Computed values

With PBE, we obtain for NdNiGa [Pnma] a unit-cell edge length a of 7.261 Å, a cell parameter along the b axis of 4.520 Å and a length of lattice vector c of 7.048 Å. Calculations on Ge2Ti2Te5 [P-3m1] (+2% uniaxial strain along [11-20]) with LDA yield a near-Fermi-level density of states (DOS, window half-width ≈ 0.2 eV) of 0.789 states/eV per atom. Calculations on Cs₂RbBiF₆ [Fm3̄m] with SCAN yield an electron band mass of 0.96 m_0. Calculations on a sheet of WSe2 with PBE yield an ionization energy of 5.12 eV. With PBE, we obtain for Sr₂PbNbO₆ [P4/mmm] a formation energy from the elements of -2.24 eV/atom. Calculations on As4S3Te3 [Immm] (at 2 GPa) with PBE+D3(BJ) yield a V/N of 21.8 A^3/atom. With PBE, we obtain for InGaAl2N4 [I-4] a unit-cell edge length a of 4.606 Å, a length of lattice vector c of 9.126 Å, a density of 5.051 g/cc and an average nearest-neighbour interatomic distance of 1.949 Å. Calculations on Mo2S3Se [Pmc21] with rev-vdW-DF2 yield a calculated bandgap energy of 0.83 eV. Measurements on Mo2S3Se (alloy, P63/mmc) find an optical gap of 1.79 eV (1 layer, photoluminescence).